{"compound": "MAB phase Mn₂AlB₂", "method": "r²SCAN", "modulus of elasticity in shear [GPa]": 140, "Young's modulus [GPa]": 313, "measured": "shear modulus 102 GPa (with 9 to 12 vol% of impurity phases, at 300 K, by resonant ultrasound spectroscopy, on a polycrystal), Young's modulus 243 GPa (with 9 to 12 vol% of impurity phases, at 300 K, by resonant ultrasound spectroscopy, on a polycrystal)"}
{"compound": "tephroite (Mn₂SiO₄)", "method": "r²SCAN+U", "modulus of elasticity in shear [GPa]": 53, "Young's modulus [GPa]": 140, "measured": "shear modulus 54.5 GPa (300 K, isotropic average)"}
{"compound": "Sc₂Si₂O₇", "space_group": "P2₁/m", "method": "r²SCAN", "modulus of elasticity in shear [GPa]": 78, "Young's modulus [GPa]": 195, "measured": "Sc2Si2O7 (beta (type C), C2/m): Young's modulus 229 GPa (ceramic, 300 K, nanoindentation)"}
{"compound": "Sc₄SiTe₃", "space_group": "R3̄m", "method": "r²SCAN", "modulus of elasticity in shear [GPa]": 41, "Young's modulus [GPa]": 101}
{"compound": "garnet-type Sr₃La₂Ge₃O₁₂", "method": "r²SCAN", "modulus of elasticity in shear [GPa]": 38.4, "Young's modulus [GPa]": 102}
{"compound": "Fe₆GaAl₅", "space_group": "Cmmm", "method": "r²SCAN", "modulus of elasticity in shear [GPa]": 80, "Young's modulus [GPa]": 202}
{"compound": "GdCo₂B₂", "space_group": "I4/mmm", "method": "r²SCAN", "modulus of elasticity in shear [GPa]": 109, "Young's modulus [GPa]": 264}
{"compound": "anorthite (CaAl₂Si₂O₈)", "space_group": "P1̄", "method": "r²SCAN+rVV10", "modulus of elasticity in shear [GPa]": 44, "Young's modulus [GPa]": 113, "measured": "shear modulus 38 GPa (Ca-feldspar), Young's modulus 99 GPa (Ca-feldspar)"}
{"compound": "ZrTa₃N₄", "space_group": "Pm3̄m", "method": "r²SCAN", "modulus of elasticity in shear [GPa]": 141, "Young's modulus [GPa]": 369}
{"compound": "HgIn2Ga2As4S", "space_group": "R3m", "method": "r²SCAN+rVV10", "modulus of elasticity in shear [GPa]": 30, "Young's modulus [GPa]": 78}
{"compound": "NbCuGe", "space_group": "Pnma", "method": "r²SCAN", "modulus of elasticity in shear [GPa]": 84, "Young's modulus [GPa]": 216}
{"compound": "AlSiSe₃", "space_group": "R3̄", "method": "r²SCAN", "modulus of elasticity in shear [GPa]": 18, "Young's modulus [GPa]": 44}
{"compound": "VWB2", "space_group": "Amm2", "method": "r²SCAN", "modulus of elasticity in shear [GPa]": 233, "Young's modulus [GPa]": 565}
{"compound": "Ba3Mn2RuO9", "space_group": "C2/m", "method": "r²SCAN+U", "modulus of elasticity in shear [GPa]": 57, "Young's modulus [GPa]": 144}
{"compound": "Ni₅Zn₂Sb", "space_group": "Cmmm", "method": "r²SCAN", "modulus of elasticity in shear [GPa]": 47, "Young's modulus [GPa]": 130}
{"compound": "Rb2PdF6", "space_group": "P63mc", "method": "r²SCAN+rVV10", "modulus of elasticity in shear [GPa]": 15, "Young's modulus [GPa]": 38}
{"compound": "CaV₄Se₈", "space_group": "F4̄3m", "method": "r²SCAN", "modulus of elasticity in shear [GPa]": 14, "Young's modulus [GPa]": 39}
{"compound": "stannite-type Ag₂ZnSnS₄", "method": "r²SCAN+rVV10", "modulus of elasticity in shear [GPa]": 17, "Young's modulus [GPa]": 46}
{"compound": "Ni₇Ir₃", "space_group": "C2/m", "method": "r²SCAN", "modulus of elasticity in shear [GPa]": 107, "Young's modulus [GPa]": 281}
{"compound": "MgGeN₂", "space_group": "I4̄2d", "method": "r²SCAN", "modulus of elasticity in shear [GPa]": 87, "Young's modulus [GPa]": 222}
{"compound": "Ga3PSe3", "space_group": "Pmn21", "method": "r²SCAN", "modulus of elasticity in shear [GPa]": 29, "Young's modulus [GPa]": 71}
{"compound": "Sc3Ru2Au", "space_group": "P-3m1", "method": "r²SCAN", "modulus of elasticity in shear [GPa]": 61, "Young's modulus [GPa]": 161}
{"compound": "Hg₃BeTe₄", "space_group": "I4̄2m", "method": "r²SCAN+rVV10", "modulus of elasticity in shear [GPa]": 18, "Young's modulus [GPa]": 47}
{"compound": "CsCeCuS3", "space_group": "Cmcm", "method": "r²SCAN+rVV10", "modulus of elasticity in shear [GPa]": 23, "Young's modulus [GPa]": 58}
{"compound": "Pd₅HgZn₂", "space_group": "I4/mmm", "method": "r²SCAN+rVV10", "modulus of elasticity in shear [GPa]": 53, "Young's modulus [GPa]": 144}
{"compound": "MgSn₃", "space_group": "Pm3̄m", "method": "GGA-PBEsol", "modulus of elasticity in shear [GPa]": 13, "Young's modulus [GPa]": 37}
{"compound": "MgNi₄O₈", "space_group": "R3̄m", "method": "r²SCAN+U", "modulus of elasticity in shear [GPa]": 76, "Young's modulus [GPa]": 191}
{"compound": "Nd₂CoOs₃", "space_group": "R3̄m", "method": "r²SCAN", "modulus of elasticity in shear [GPa]": 31, "Young's modulus [GPa]": 88}
{"compound": "CaBi₂Se₄", "space_group": "R3̄m", "method": "r²SCAN", "modulus of elasticity in shear [GPa]": 16, "Young's modulus [GPa]": 40}
{"compound": "Ag₂CdSiTeSe₃", "space_group": "Cm", "method": "r²SCAN", "modulus of elasticity in shear [GPa]": 14, "Young's modulus [GPa]": 39}
{"compound": "Sr₂Mg₂Cd₁₅", "space_group": "R3̄m", "method": "r²SCAN", "modulus of elasticity in shear [GPa]": 23, "Young's modulus [GPa]": 60}
{"compound": "Zn₂Si₂AsP₃", "space_group": "C2", "method": "r²SCAN+rVV10", "modulus of elasticity in shear [GPa]": 57, "Young's modulus [GPa]": 141}